DFT results

With HSE06, we obtain for Rb2Tl12Te7 (space group P-6) a volume of 39 Å³/atom.
Calculations on the (101) surface of orthorhombic MnCoSi (space group Pnma) with r²SCAN yield a surface energy of 1.9 J/m2.
With r2SCAN with the gap of HSE06, with independent particles, we obtain for BaBe3O4 (space group P-62c) a film's extinction coefficient k at 248 nm of 0.00 and a film's refractive index n at 248 nm of 1.88.
With r²SCAN, we obtain for the Hf2Cr2C3(201) surface (space group C2/m) a surface energy of 2.1 J/m2.
With HSE06, we obtain for InO (space group I4/mmm) a volume of 18 Å³/atom.
Calculations on the Ga3Se(0001) surface (space group R-3m) with r2SCAN+rVV10 yield a work function of 4.7 eV.
Calculations on HfZr12Al3 (space group P4/mmm) with the Boltzmann equation for a metal (r2SCAN, scaled by Ziman's formula, with PBEsol's spin-orbit correction) yield a phonon-limited resistivity at 77 K by Ziman's formula in r2SCAN, with any correction for spin-orbit coupling of 19.74 μΩ cm.
Calculations on ZnMnFe4O8 (space group F-43m) with r2SCAN+U yield a formation energy of -1.8 eV/atom.
Calculations on Sc5Sb4S (space group I4/m) with r2SCAN, from the optical spectrum yield a plasma energy of the free electrons of 3.11 eV.
With HSE06, we obtain for AlPSe2S2 (space group P222) a computed least direct gap of 2.83 eV.
With PBEsol, we obtain for the Zr4CN(110) surface (space group Imma) a surface energy of 1.8 J/m2.
With phonons alone in r2SCAN, at 300 K, we obtain for Hf3InN (space group Cmcm) a mean free path of electrons at 300 K in r2SCAN of 5.8 nm.
With r2SCAN+rVV10, we obtain for C5N6 (space group P3221) a bulk modulus of 11 GPa.
Calculations on Sr2MgH6 (space group P-3m1) with r2SCAN+rVV10 yield a bulk modulus of 48 GPa.
In experiments on ScRhSi2 (Pnma), the volume is 15.06 Å³/atom (diffraction). With r²SCAN, we obtain for ScRhSi2 (space group Pnma) a volume of 15 Å³/atom.
Calculations on Sc2Ni3 (space group Cmce) with r2SCAN, at 300 K with vibrations yield a volume at 300 K with vibrations by r2SCAN of 15.12 Å³ per atom.